Q: What does DFT-r2SCAN give for Mn2As (P4/nmm)?
A: The density is 6.52 g/cm³, the energy above competing phases is -3 meV/atom, the cohesive energy is 3.47 eV/atom and the states at Fermi level is 0.42 per eV per atom.

Q: What does phonons alone in r²SCAN, at 300 K give for Ni3Ca2Si5 (Ibam)?
A: The mean free path of electrons at 300 K in r2SCAN is 6.2 nm.

Task: estimate the DFT-r2SCAN result for CsCl-type SrO.
Answer: energy of formation -2.6 eV/atom
When SrO (NaCl type, Fm-3m) is measured, the formation enthalpy is -141.1 kcal/mol, or -3.059 eV/atom.

Q: What does Boltzmann equation in r²SCAN+rVV10 give for Sr2AuSb (Fm-3m)?
A: The mean width of the phonons, as a share of their frequency, at 300 K by the Boltzmann equation in r2SCAN is 8.74 %.

Q: What does phonons alone in r²SCAN, at 300 K give for Rh9Y2B6 (P6/mmm)?
A: The mean free path of electrons at 300 K in r2SCAN is 23.1 nm.

Q: What does DFT-r2SCAN give for ScNi8P2 (C2/m)?
A: The phonon-limited resistivity at 300 K along the best direction in r2SCAN is 16.28 μΩ cm.

Q: What does r²SCAN+rVV10 give for Li2SeO4 (P21/c)?
A: The volume is 9 Å³/atom.
In experiments on Li2SeO4 (R-3), the volume is 12.41 Å³/atom (diffraction).

Q: What does DFT-r2SCAN give for Ga6Zr5Sc5 (Amm2)?
A: The width of the hyperbolic range of photon energy is 0.00 eV, the chroma C* is 10, the lightness L* is 78, the redness a* is -1, the yellowness b* is 10 and the least plasma energy over polarisations is 1.37 eV.

Q: What does Meep, on r²SCAN give for MnB4 (P21/c) (gap: HSE06, wavelength: 365, period: 100, width: 30, height: 150)?
A: The wire-grid extinction ratio at 365 nm is 38.1 dB and the wire-grid transmittance at 365 nm is 63 %.

Q: What does DFT-r2SCAN give for Cu2Ti3O (P4132)?
A: The energy of formation is -1.0 eV/atom.

Task: estimate the DD-RSH-CAM with spin-orbit coupling result for Ti4BaO9 (Pmmn).
Answer: calculated excess of the least direct gap over the band gap by DD-RSH-CAM 0.26 eV

Task: estimate the DFT-r2SCAN result for ZrSnO4 (P2/c) (temperature: 300).
Answer: lattice thermal conductivity along c at 300 K by the Boltzmann equation in r2SCAN 13.38 W/(m K)

Q: What does r²SCAN with the coupling to phonons give for Ga6La2Sr (P6/mmm)?
A: The Sommerfeld coefficient γ in r2SCAN, with any correction for spin-orbit coupling is 17.32 mJ/(mol K²).

Q: What does Boltzmann equation in the hybrid HSE06 give for FeGa2O4 (Imma)?
A: The share of the lattice thermal conductivity that is tunnelling between modes at 300 K by the Boltzmann equation in HSE06 is 2.31 % and the mean width of the phonons, as a share of their frequency, at 300 K by the Boltzmann equation in HSE06 is 1.60 %.

Task: estimate the DFT-r2SCAN result for the (111) surface of Ti2WIn (Fm-3m).
Answer: work function 4.0 eV

Task: estimate the DFT-r2SCAN result for Pm2Se3 (Pnma) (remark: 4f moments left out).
Answer: net moment 0.0 μB/atom

Task: estimate the DFT-r2SCAN result for Li4BiFeTe2O12 (P1).
Answer: volume 10 Å³/atom

Q: What does DFT-r2SCAN give for the (111) face of Mn6LaGe6 (Cmmm)?
A: The surface energy is 1.0 J/m2.

Task: estimate the DFT-r2SCAN result for Ti3V (Cmcm).
Answer: root-mean-square Fermi velocity 2.57 10⁵ m/s, plasma frequency along a 3.65 eV, plasma frequency along b 2.72 eV and plasma frequency along c 2.85 eV

Task: estimate the DFT-r2SCAN result for Sc3N2S (P63/mmc).
Answer: volume 13 Å³/atom

Q: What does DFT-r2SCAN give for CuGeAsS (Pca21)?
A: The volume is 20 Å³/atom.

Q: What does r²SCAN+rVV10 give for the (20-21) face of Sn2InCo3 (P6/mmm)?
A: The surface energy is 1.5 J/m2.

Task: estimate the r²SCAN with independent particles and HSE06's gap, at long wavelengths result for BeCu2SiTe4 (I-42m).
Answer: long-wave birefringence by independent particles 0.091 and long-wave refractive index by independent particles 3.06

Task: estimate the Boltzmann equation in r²SCAN result for In2Sc4O (I4/mmm) (remark: without scattering by electrons; metallic, and in good metals electrons carry most of the heat; the lattice part leaves out scattering by electrons, so may be too high).
Answer: ratio of the best direction's lattice thermal conductivity to the worst's at 300 K by the Boltzmann equation in r2SCAN 4.25, lattice thermal conductivity in its worst direction at 300 K by the Boltzmann equation in r2SCAN 1.99 W/(m K) and mean lattice thermal conductivity in r2SCAN at 300 K 6.3 W/(m K)

Q: What does r²SCAN+rVV10 give for BeAs2 (I4122)?
A: The lattice thermal conductivity along a at 300 K by the Boltzmann equation in r2SCAN is 9.76 W/(m K), the lattice thermal conductivity along b at 300 K by the Boltzmann equation in r2SCAN is 9.76 W/(m K), the lattice thermal conductivity along c at 300 K by the Boltzmann equation in r2SCAN is 11.71 W/(m K), the free path beyond which half of the heat is carried at 300 K by the Boltzmann equation in r2SCAN is 78.9 nm, the mean lattice thermal conductivity with one isotope of each element at 300 K by the Boltzmann equation in r2SCAN is 10.41 W/(m K) and the share of the heat-carrying phonons' scattering that is by four-phonon collisions at 300 K by the Boltzmann equation in r2SCAN is 5.3 %.

Q: What does DFT-HSE06 give for HfAg3NaTe4 (P-43m)?
A: The calculated least direct gap is 2.97 eV and the calculated band gap with spin-orbit coupling is 2.33 eV.

Task: estimate the DFT-r2SCAN result for CaNaAsO4 (Pnma).
Answer: net moment 0.0 μB/atom

Q: What does DFT-r2SCAN give for ZnNa2Ge3 (Cm)?
A: The mean ε2 of the transitions between bands from 800 to 2500 nm is 16.2, the mean absorption of a small sphere in water from 700 to 1350 nm is 4.2 μm² per μm³ and the mean absorption of a small sphere in water from 400 to 700 nm is 9.5 μm² per μm³.

Q: What does DFT-HSE06 give for AlReGe (I4mm)?
A: The least vertical distance from the electrons' band to the next, near its edge, in HSE06, up to 5 eV is 1.23 eV.

Q: What does r²SCAN+U give for CrFeMgO4 (Imma)?
A: The volume is 11 Å³/atom.

Q: What does DFT-r2SCAN give for Ta2ZrC3 (Immm)?
A: The shear modulus is 215 GPa and the Young's modulus is 522 GPa.

Task: estimate the DFT-HSE06 result for cubic BAs (F-43m) (temperature: 300).
Answer: lattice thermal conductivity in its best direction at 300 K by the Boltzmann equation in HSE06 1572.22 W/(m K), mean lattice thermal conductivity with one isotope of each element at 300 K by the Boltzmann equation in HSE06 1873.31 W/(m K), share of the heat-carrying phonons' scattering that is by four-phonon collisions at 300 K by the Boltzmann equation in HSE06 23.7 %, free path beyond which half of the heat is carried at 300 K by the Boltzmann equation in HSE06 1405.7 nm, lattice thermal conductivity along a at 300 K by the Boltzmann equation in HSE06 1572.22 W/(m K) and lattice thermal conductivity along b at 300 K by the Boltzmann equation in HSE06 1572.22 W/(m K)
In experiments on it, the thermal conductivity is 11.4 W/(cm K) (zincblende).